Calculated properties

compound  space group  functional  volume [Å³ per atom]  observed
HgZn2S3  Cc, #9  r2SCAN+rVV10  21.2  -
KTlCl2  P4/mmm, #123  r2SCAN+rVV10  26.7  -
BiSbO3  P21/c, #14  r2SCAN+rVV10  16.9  -
Ca2LaPd  Pnma, #62  DFT (r2SCAN)  32.2  -
Te2I  P4/mmm, #123  r2SCAN+rVV10  33.5  Te2I (Pnma): volume = 35.98 Å³/atom (diffraction)
GaS  C2/m, #12  r2SCAN+D4  21.6  GaS (P63/mmc): volume = 21.57 Å³/atom (diffraction)
MgNbN2  P63/mmc, #194  DFT (r2SCAN)  10.4  -
Ta2MoH2  Cm  DFT (r2SCAN)  11.3  -
PaPtIn  P-62m, #189  DFT (r2SCAN)  22.0  -
Li7B2  P-6m2  DFT (r2SCAN)  16.5  -
SrSiH6  R-3, #148  r2SCAN+rVV10  9.4  -
LiF  R3m, #160  DFT (r2SCAN)  9.8  LiF (Fm-3m): volume = 8.17 Å³/atom (diffraction)
PdBrCl  P3m1  rev-vdW-DF2  25.8  -
antifluorite Rb2S  -  DFT (r2SCAN)  39.1  volume = 37.31 Å³/atom (diffraction)
Tc2BeSi2  I4/mmm, #139  DFT (r2SCAN)  12.2  -
Ba2Ge3Te  P21/m, #11  DFT (PBEsol)  36.1  -
Na6As  R-3m, #166  DFT (PBEsol)  27.5  -
CaNbO2N  Cc  DFT (r2SCAN)  12.7  -
PtSnSe  Pca21, #29  DFT (PBE)  21.5  -
CuBe4  P-3m1, #164  DFT (r2SCAN)  8.9  -
Ba2Ni  Pa-3, #205  DFT (r2SCAN)  38.4  -
Li3Cu3Nb2S8  I213, #199  DFT (r2SCAN)  23.5  -
Lu3In3SiF22  Fm-3m, #225  DFT (r2SCAN)  16.3  -
Na2HfF6  P21/c, #14  DFT (r2SCAN)  13.1  -
SrCu2GeSe4  Ama2, #40  r2SCAN+rVV10  23.4  -
MgRu2Al2  I4/mmm  DFT (r2SCAN)  14.4  -
Mo2GaC MAX phase  P63/mmc, #194  DFT (r2SCAN)  13.2  -
LuAsO4  I41/amd, #141  DFT (r2SCAN)  12.7  volume = 12.53 Å³/atom (diffraction)
AgGaTeSe  Pmm2, #25  DFT (r2SCAN)  27.7  -
PbMgO3  R-3, #148  hybrid DFT (HSE06)  12.1  -
LaPdSn  P-62m, #189  DFT (r2SCAN)  24.0  -
Ba2HgBr6  P31m, #157  r2SCAN+rVV10  33.8  -